DFT (PBE) gives AuIn3 [P4/mmm] a formation enthalpy of -0.07 eV/atom.
PET-OMat-S+D3(BJ) (machine-learned potential) predicts that In4Al2As5Sb [P1] has a formation enthalpy of -0.17 eV/atom.
DFT (PBE) predicts that MoAg [P4/nmm, tetragonal] has a formation enthalpy of 0.42 eV/atom.
PBE+U gives SrCuCrF6 [P-31c] a formation enthalpy of -3.02 eV/atom.
DFT (PBE) gives PdAu3Ag [P3m1] a formation enthalpy of 0.11 eV/atom.
revPBE predicts that In3ScN4 [Pm, monoclinic] (remark: doubtful: it includes the strain energy of another functional's geometry) has a formation enthalpy of -0.20 eV/atom.
MACE-MPA-0 (machine-learned potential) gives YSmCuO4 [I4mm, tetragonal] a formation enthalpy of -2.79 eV/atom.
DFT-LDA gives TiHf2NbS8 [Cmm2, orthorhombic] (remark: doubtful: it includes the strain energy of another functional's geometry) a formation enthalpy of -1.37 eV/atom.
DFT (PBEsol) gives ZrNiSi2 [Pmn21, orthorhombic] a formation enthalpy of -0.73 eV/atom.
PET-OMAD-S (machine-learned potential) gives In5AlSb4As2 [Cm, monoclinic] a formation enthalpy of -0.11 eV/atom.
When CdSb (Pbca) is measured, the formation enthalpy is -0.0746 eV/atom (298 K). DFT (PBEsol) gives CdSb [Pbca, orthorhombic] (remark: doubtful: it includes the strain energy of another functional's geometry) a formation enthalpy of 0.01 eV/atom.
MACE-MPA-0 (machine-learned potential) gives B3AlN2P2 [P3m1, trigonal] a formation enthalpy of -0.44 eV/atom.
PET-OMat-S (machine-learned potential) predicts that BaTi2Sb2S [P4/mmm, tetragonal] has a formation enthalpy of -0.93 eV/atom.
Measurements on Si3N4 (P63/m) find a formation enthalpy of -828 kJ/mol (powder, 298.15 K, fluorine combustion calorimetry). DFT (PBEsol) predicts that beta-Si3N4 [P63/m] has a formation enthalpy of -1.36 eV/atom.
DFT (PBE) gives BaPbRu2O6 [P42/mcm, tetragonal] (remark: doubtful: it includes the strain energy of another functional's geometry) a formation enthalpy of -1.31 eV/atom.
vdW-DF-C09 gives PtSn4 [Ccce, orthorhombic] a formation enthalpy of -0.30 eV/atom.